Computed values

DFT-r2SCAN predicts that CuAl3 (space group Pm-3m) has a density of 4.084 g cm⁻³, a mean NN distance of 2.749 Å, a lattice parameter a of 3.887 Å and a min. NN distance for Cu of 2.749 Å.
DFT-PBEsol gives HfZn2Ge (space group #123) a density of 10.04 g cm⁻³, a mean NN distance of 2.763 Å, a lattice parameter a of 3.907 Å, a c lattice constant of 4.140 Å and a mean bond length between the Ge site and its 12 nearest neighbours of 2.818 Å.
DFT-PBEsol gives MnCo3PbGa3 (space group R3) a density of 9.707 g cm⁻³, a mean NN distance of 2.435 Å, a lattice parameter a of 6.757 Å, a c lattice constant of 8.413 Å and a mean bond length between the Ga site and its 8 nearest neighbours of 2.601 Å.
DFT-PBEsol predicts that In8Sb7As (space group R3) has a density of 6.284 g cm⁻³, a mean NN distance of 2.779 Å, a lattice parameter a of 11.12 Å, a c lattice constant of 13.67 Å and a mean bond length between the Sb site and its 4 nearest neighbours of 2.852 Å.
DFT-PBE gives SrPbTi2O6 (space group #107) a density of 6.285 g cm⁻³, a mean NN distance of 2.028 Å, a lattice parameter a of 5.534 Å, a c lattice constant of 8.395 Å and a mean bond length between the Sr site and its 4 nearest neighbours of 2.639 Å.
DFT-PBE predicts that CaCdCoAs2 (space group #119) has a density of 5.870 g cm⁻³, a mean NN distance of 2.740 Å, a lattice parameter a of 4.041 Å, a c lattice constant of 12.52 Å and a mean bond length between the Cd site and its 4 nearest neighbours of 2.623 Å.
DFT-PBE predicts that HfWN2 (space group #187) has a density of 14.74 g cm⁻³, a mean NN distance of 2.195 Å, a lattice parameter a of 2.962 Å, a c lattice constant of 5.786 Å and a mean bond length between the W site and its 6 nearest neighbours of 2.146 Å.
PBE+D3(BJ) predicts that Sb2Se2Te (space group #166) has a density of 6.299 g cm⁻³, a mean NN distance of 2.879 Å, a lattice parameter a of 4.110 Å, a c lattice constant of 28.60 Å and a mean bond length between the Sb site and its 3 nearest neighbours of 2.816 Å. Measurements on it find a = 4.105 Å (tetradymite type).
DFT-PBEsol gives Mg3As2 (space group Pn-3m) a density of 3.161 g cm⁻³, a mean NN distance of 2.668 Å, a lattice parameter a of 6.163 Å and a mean bond length between the Mg site and its 4 nearest neighbours of 2.668 Å. In the lab, it shows a = 6.1 Å (diffraction). In the lab, Mg3As2 (phase not stated) shows a density of 3.148 g/cm³ (298 K).
DFT-PBEsol predicts that ordered Ti0.5Zr0.5Si2 (space group #22) has a density of 4.614 g cm⁻³, a mean NN distance of 2.589 Å, a lattice parameter a of 4.921 Å, a b of 8.413 Å, a c lattice constant of 8.744 Å and a mean bond length between the Zr site and its 10 nearest neighbours of 2.745 Å.
DFT-r2SCAN predicts that ordered CdSe0.5Te0.5 (space group #123) has a density of 6.974 g cm⁻³, a mean NN distance of 2.949 Å, a lattice parameter a of 4.170 Å, a c lattice constant of 5.908 Å and a mean bond length between the Cd site and its 6 nearest neighbours of 2.950 Å.
DFT (LDA) predicts that Ta4GeC3 (space group #215) (uniaxial [001] strain of +1%) has a density of 11.06 g cm⁻³, a mean NN distance of 2.130 Å, a shortest center-to-vertex distance in the Ge coordination polyhedron of 2.509 Å, a longest Ge–neighbour distance in the first coordination sphere of 2.509 Å and an avg. transverse strain εT of -0.367 %.
DFT-PBEsol predicts that SrPb3 (space group #221) has a density of 9.764 g cm⁻³, a mean NN distance of 3.494 Å, a lattice parameter a of 4.941 Å and a mean bond length between the Sr site and its 12 nearest neighbours of 3.494 Å.
DFT-r2SCAN gives ordered SnS0.5Se0.25Te0.25 (space group #47) a density of 5.670 g cm⁻³, a mean NN distance of 2.978 Å, a lattice parameter a of 4.253 Å, a b of 6.036 Å, a c lattice constant of 8.505 Å and a mean bond length between the Sn site and its 6 nearest neighbours of 3.011 Å.
DFT-PBEsol predicts that LiScVS4 (space group P2/m) has a density of 3.112 g cm⁻³, a mean NN distance of 2.423 Å, a lattice parameter a of 5.950 Å, a b of 3.460 Å, a c lattice constant of 6.284 Å and a β (conventional cell) of 107.6 °.
DFT-PBEsol gives LaLiH2F2 (space group R3m) (at 8 GPa) a density of 4.854 g cm⁻³, a mean NN distance of 1.974 Å and a mean bond length between the La site and its 8 nearest neighbours of 2.314 Å.